With SevenNet-0 (machine-learned potential), we obtain for tetragonal copper selenophosphate (Cu3PSe4) (I-42m, no. 121) a frequency of the lowest Γ-point optical mode (negative values denote imaginary frequencies) of 46.71 1/cm.

With DFT (PBEsol), we obtain for hexagonal TaRu2 (P-6m2, no. 187) a ρ(300 K) of 31.7 μΩ-cm.

With SevenNet-l3i5 (machine-learned potential), we obtain for Pd8B3C (P422) a V/N of 12.1 Å³/atom.

With DFT (PBEsol), we obtain for wurtzite ZnS (P63mc) (+2.25% shear strain between [0001] and [1-100]) a total (electronic + ionic) dielectric constant of 8.8. Experimentally, unstrained ZnS (cubic, F-43m) has a static permittivity of 8.32.

With r2SCAN+rVV10, we obtain for rhombohedral ordered Cd0.2Zn0.8O (R3m, no. 160) (under biaxial strain of +1% in the (0001) plane) a strain energy per atom of 1.595 meV atom⁻¹ and a ⟨σ∥⟩ (tension positive) of 2.028 GPa.

With DFT (PBEsol), we obtain for tetragonal InPS4 (I-4, no. 82) a computed smallest valence-to-conduction band gap at the same k-point of 2.394 eV. Measurements on it find a band gap of 3.44 eV.

Calculations on rhombohedral Ba2BiNbO6 (R-3, no. 148) (under biaxial strain of +2% in the (0001) plane) with r2SCAN+D3(BJ)-ATM yield a frequency of the lowest Γ-point optical mode (negative values denote imaginary frequencies) of -80.45 1/cm, an average high-frequency dielectric constant of 5.511, a long-wavelength refractive index n∞ averaged over polarisation directions of 2.348 and a birefringence n∥ − n⊥ relative to the optic axis of -0.035.

With MS-B86bl, we obtain for BaCa2Ta2O8 (R3m) (remark: doubtful: the cell and its end members may not have kept one structure) an excess enthalpy over a mechanical mixture of R-3m Ba3Ta2O8 and R-3m Ca3Ta2O8 of 50.38 meV atom⁻¹.

Calculations on tetragonal B3N2P (I-4m2, no. 119) with GFN1-xTB (tight binding) yield an arithmetic mean of the Voigt and Reuss shear moduli of 231.2 GPa, a Young's modulus (Voigt–Reuss–Hill average) of 542.6 GPa, a single-crystal elastic constant C11 of 621.2 GPa, a single-crystal elastic constant C12 of 54.80 GPa and a single-crystal elastic constant C13 of 151.4 GPa.

With r2SCAN+D4, we obtain for Rb2SeCl4Br2 (I4/mmm) an orientationally averaged effective hole mass (harmonic average) of 1.529 m₀.

Calculations on WHfS2Se2 (R3m) with DFT (LDA) yield a computed VBM–CBM gap of 0.00 eV.

With SevenNet-l3i5 (machine-learned potential), we obtain for WAg2Cu (P4/mmm) a V/N of 15.4 Å³/atom.

With PET-OMat-S (machine-learned potential), we obtain for monoclinic MgZn2C3N6 (C2/m, no. 12) a V/N of 11.1 Å³/atom.

Calculations on LaRu (Pm-3m) with hybrid DFT (HSE06) yield a DOS within ~0.2 eV of EF of 0.535 states/eV per atom, an arithmetic mean of the Voigt and Reuss shear moduli of 32.71 GPa, a Young's modulus (Voigt–Reuss–Hill average) of 88.33 GPa, a single-crystal elastic constant C11 of 165.5 GPa, a single-crystal elastic constant C12 of 64.50 GPa and a single-crystal elastic constant C44 of 24.29 GPa.

With PET-MAD-S 1.6 (machine-learned potential), we obtain for CaAlIn5 (P4/mmm) a bulk modulus of 39 GPa.

Calculations on Ge2Si3C2 (R3m) (at 2 GPa) with DFT (r2SCAN) yield a cell parameter a of 3.417 Å, a c lattice constant of 61.13 Å, a D_calc of 4.087 g/cm³, an average distance from each atom to its closest neighbor of 2.038 Å, a shortest Si–X distance (X in the first shell) of 1.880 Å and a largest Si–ligand distance in the first coordination shell of 2.382 Å.